Computed values

Ni7Ca2P4 (Pmn21, No. 31); PBE; lattice parameter a: 3.685 Å; lattice parameter b: 9.182 Å; c-axis lattice parameter: 10.35 Å [expt.: a = 3.703, b = 9.209, c = 10.378 Å (diffraction, on the paper's own axes)]
CoTe2 (cobalt ditelluride) (P-3m1, No. 164); rev-vdW-DF2; lattice parameter a: 3.759 Å; c-axis lattice parameter: 5.495 Å; density: 7.759 g cm⁻³; average nearest-neighbour interatomic distance: 2.545 Å [expt.: a = 3.79 Å (CdI2 type, high-temperature phase); CoTe2 (marcasite, Pnnm): density = 8 g/cm³ (from X-ray cell)]
Zr2O3Se (Pmm2, No. 25); PBE; lattice parameter a: 3.988 Å; lattice parameter b: 7.263 Å; c-axis lattice parameter: 7.587 Å; density: 4.676 g cm⁻³; average nearest-neighbour interatomic distance: 2.127 Å
AlTi2O4 (Fd-3m, No. 227), under 9 GPa pressure; PBEsol; lattice parameter a: 8.168 Å; density: 4.552 g cm⁻³; average nearest-neighbour interatomic distance: 1.832 Å; shortest Al–X distance (X in the first shell): 1.742 Å; distance from aluminum to the furthest atom in its first coordination sphere: 1.742 Å; relative volume change: -3.644 %
Ta6O (C2/m); PBEsol; lattice parameter a: 4.849 Å; lattice parameter b: 9.591 Å; c-axis lattice parameter: 4.845 Å; density: 16.33 g cm⁻³; average nearest-neighbour interatomic distance: 2.163 Å; conventional unit-cell parameter β: 96.02 degrees
VPtTe4 (P2/m), -2.4% uniaxial strain along [100]; PBE+D3(BJ); lattice parameter a: 5.489 Å; lattice parameter b: 3.855 Å; c-axis lattice parameter: 6.895 Å; density: 8.608 g cm⁻³; average nearest-neighbour interatomic distance: 2.690 Å; shortest Te–X distance (X in the first shell): 2.674 Å
Ge2SbScSe5, sheet; PBEsol; lattice parameter a: 3.921 Å; average nearest-neighbour interatomic distance: 2.726 Å; vertical height h between the lowest and highest atoms: 12.96 Å; shortest Se–X distance (X in the first shell): 2.601 Å; distance from selenium to the furthest atom in its first coordination sphere: 2.973 Å
cubic BaSnO3 (Pm-3m); r2SCAN; lattice parameter a: 4.135 Å; density: 7.139 g cm⁻³; average nearest-neighbour interatomic distance: 2.239 Å; shortest Sn–X distance (X in the first shell): 2.068 Å; distance from tin to the furthest atom in its first coordination sphere: 2.068 Å [expt.: a = 4.116 Å (cubic perovskite), density = 7.24 g/cm³ (cubic, 298 K)]
GaSrLiP2 (I-4m2, No. 119), +2% uniaxial strain parallel to [110]; PBEsol; lattice parameter a: 3.915 Å; c-axis lattice parameter: 12.67 Å; density: 3.872 g cm⁻³; average nearest-neighbour interatomic distance: 2.603 Å; shortest Sr–X distance (X in the first shell): 3.212 Å; distance from strontium to the furthest atom in its first coordination sphere: 3.277 Å
GaAlP2 (P-4m2); PBE; lattice parameter a: 3.896 Å; c-axis lattice parameter: 5.499 Å; density: 3.156 g cm⁻³; average nearest-neighbour interatomic distance: 2.382 Å; shortest P–X distance (X in the first shell): 2.380 Å; distance from phosphorus to the furthest atom in its first coordination sphere: 2.388 Å
ordered AgBr0.5I0.5 (C2/m, No. 12); PBE; lattice parameter a: 14.10 Å; lattice parameter b: 4.278 Å; c-axis lattice parameter: 11.92 Å; density: 6.457 g cm⁻³; average nearest-neighbour interatomic distance: 2.896 Å; conventional unit-cell parameter β: 114.9 degrees
InGe2SbS5, ultrathin sheet; r2SCAN; lattice parameter a: 3.845 Å; average nearest-neighbour interatomic distance: 2.646 Å; vertical height h between the lowest and highest atoms: 12.44 Å
InNaSe2 (R-3m, No. 166), +1.2% uniaxial strain parallel to [1-100]; PBEsol; lattice parameter a: 4.005 Å; c-axis lattice parameter: 20.84 Å; density: 5.130 g cm⁻³; average nearest-neighbour interatomic distance: 2.822 Å; shortest Na–X distance (X in the first shell): 3.009 Å; distance from sodium to the furthest atom in its first coordination sphere: 3.015 Å [expt.: unstrained InNaSe2 (R-3m): a = 3.972, c = 20.89 Å (powder, X-ray diffraction)]
MgSr2B2O6 (C2/m, No. 12), -1.5% (010) biaxial strain; PBE; lattice parameter a: 8.989 Å; lattice parameter b: 5.225 Å; c-axis lattice parameter: 6.102 Å; density: 4.192 g cm⁻³; average nearest-neighbour interatomic distance: 1.665 Å; shortest O–X distance (X in the first shell): 1.377 Å [expt.: MgSr2B2O6 (C2/m): a = 9.046, b = 5.158, c = 6.103 Å (single crystal, 113 K, single-crystal X-ray diffraction, on the paper's own axes)]
ordered SnGe0.5Si1.5N4 (Pm, No. 6), +1.2% uniaxial strain parallel to [001]; r2SCAN; lattice parameter a: 7.872 Å; lattice parameter b: 3.095 Å; c-axis lattice parameter: 8.052 Å; density: 4.819 g cm⁻³; average nearest-neighbour interatomic distance: 1.811 Å; shortest N–X distance (X in the first shell): 1.736 Å
TaTiGe2Si2 (F222, No. 22), -0.8% (001) biaxial strain; LDA; lattice parameter a: 4.793 Å; lattice parameter b: 8.277 Å; c-axis lattice parameter: 8.706 Å; density: 8.275 g cm⁻³; average nearest-neighbour interatomic distance: 2.567 Å; shortest Ta–X distance (X in the first shell): 2.597 Å
TaNbP2 (Pc), +3% biaxial strain in the (001) plane; PBEsol; lattice parameter a: 4.828 Å; lattice parameter b: 4.829 Å; c-axis lattice parameter: 6.004 Å; density: 8.701 g cm⁻³; average nearest-neighbour interatomic distance: 2.528 Å; shortest P–X distance (X in the first shell): 2.527 Å
Nb2O5 (niobium pentoxide) (Cmmm, No. 65); PBEsol; lattice parameter a: 3.828 Å; lattice parameter b: 13.03 Å; c-axis lattice parameter: 3.854 Å; density: 4.591 g cm⁻³; average nearest-neighbour interatomic distance: 1.930 Å; shortest Nb–X distance (X in the first shell): 1.899 Å [expt.: Nb2O5 (phase not stated): density = 4.55 g/cm³]
Cu2SrSb2 (P4/nmm, No. 129); r2SCAN; lattice parameter a: 4.564 Å; c-axis lattice parameter: 10.79 Å; density: 6.774 g cm⁻³; average nearest-neighbour interatomic distance: 2.786 Å; shortest Sr–X distance (X in the first shell): 3.429 Å; distance from strontium to the furthest atom in its first coordination sphere: 3.952 Å [expt.: a = 4.516, c = 10.901 Å (CaBe2Ge2-type tetragonal, 300 K, powder XRD)]
Cd4Mg3SeTe6 (Cm, No. 8); PBEsol; lattice parameter a: 15.02 Å; lattice parameter b: 4.541 Å; c-axis lattice parameter: 13.56 Å; density: 4.933 g cm⁻³; average nearest-neighbour interatomic distance: 2.739 Å; conventional unit-cell parameter β: 95.69 degrees
NbCrNaO5 (C2/c, No. 15); PBE+U; lattice parameter a: 7.077 Å; lattice parameter b: 9.115 Å; c-axis lattice parameter: 7.559 Å; conventional unit-cell parameter β: 115.3 degrees
Cs2Ni2Cl3I3 (Cm), -1% uniaxial strain along [001]; PBE; lattice parameter a: 13.70 Å; lattice parameter b: 8.040 Å; c-axis lattice parameter: 6.349 Å; density: 4.144 g cm⁻³; average nearest-neighbour interatomic distance: 2.775 Å; shortest I–X distance (X in the first shell): 2.750 Å
GeSi3C4 (Pmm2), at 1 GPa; r2SCAN+rVV10; lattice parameter a: 2.594 Å; lattice parameter b: 2.843 Å; c-axis lattice parameter: 12.10 Å; density: 3.814 g cm⁻³; average nearest-neighbour interatomic distance: 1.867 Å; shortest C–X distance (X in the first shell): 1.554 Å
TaTiN2 (P4/mmm, No. 123), +1% (001) biaxial strain; PBEsol; lattice parameter a: 3.078 Å; c-axis lattice parameter: 4.271 Å; density: 10.54 g cm⁻³; average nearest-neighbour interatomic distance: 2.135 Å; shortest Ta–X distance (X in the first shell): 2.135 Å; distance from tantalum to the furthest atom in its first coordination sphere: 2.176 Å